{"formula": "MoTa3", "sg": "Fm-3m", "case": "(110) facet, film thickness 6.9 Å", "xc": "vdW-DF3-opt2", "work function [eV]": 4.92}
{"formula": "scheelite HoO4V", "measured": "HoO4V (I41/amd): band gap = 3.79 eV (optical absorption)", "xc": "HSE06", "remark": "doubtful: the gap is so narrow that the bands may be crossed or inverted", "calculated band gap [eV]": 0.12}
{"formula": "Fe2MnNi", "sg": "P3m1", "case": "neutral vacant Mn site, cell size N_atoms = 36", "xc": "r2SCAN", "remark": "doubtful: the cells may differ in a second way, such as a distortion that only some of them made, so their differences needn't come from the stated change", "mean outward shift of the defect site's first shell of neighbours [Å]": -0.017, "largest shift of a host atom [Å]": 0.119}
{"formula": "CsIrS2", "sg": "P63/mmc", "xc": "PET-MAD-S 1.6 (machine-learned potential)", "energy of formation [eV per atom]": -0.82}
{"formula": "TlAuI6", "sg": "C2/m", "xc": "HSE06", "energy of formation [eV per atom]": -0.32}
{"formula": "BaRh2Sb", "sg": "R-3m", "xc": "PBEsol", "volume [Å³ per atom]": 23.9}
{"formula": "BiS4Sr3", "sg": "I4/mmm", "case": "(100) facet, film thickness 9.0 Å", "xc": "HSE06", "density of states within about 0.2 eV of the Fermi level [states/eV per atom]": 0.103}
{"formula": "Sn5Ge8Si", "sg": "Cm", "case": "neutral Ge vacancy (site 1 of 8), 42-atom cell", "xc": "r2SCAN", "density of states within about 0.4 eV of the Fermi level [states/eV per atom]": 0.166}